Computed values

We ran GGA-PBEsol on beta-sodium disulfide (ε_biax = +1% in the (0001) plane) and found that its average volume per atom is 22.1 A^3/atom. As measured, unstrained NaS (R-3m) has a volume of 26.23 Å³/atom (diffraction).

We ran GGA-PBEsol on cubic potassium hexabromostannate (No. 225) and found that its average volume per atom is 32.3 A^3/atom.

When orthorhombic Ti2MoCN2 (No. 44) is calculated with GGA-PBE, the average volume per atom is 9.9 A^3/atom.

When monoclinic ZrTaGe2Si2 (No. 5) is calculated with GGA-PBE, the average volume per atom is 16.4 A^3/atom.

We ran GGA-PBEsol on Li2TaNbO6 (R-3) (-1.2% biaxial strain in the (0001) plane) and found that its average volume per atom is 10.4 A^3/atom.

When monoclinic SnGeSb4Te8 (No. 8) is calculated with GGA-PBEsol, the average volume per atom is 32.1 A^3/atom.

When monoclinic LaYLu2O6 (No. 6) (+1% [100] uniaxial strain) is calculated with PET-OMAD-S (machine-learned potential), the average volume per atom is 13.9 A^3/atom.

When SnGeSi4 (P-1) (-1.5% uniaxial strain along [010]) is calculated with MACE-MPA-0 (machine-learned potential), the average volume per atom is 22.9 A^3/atom.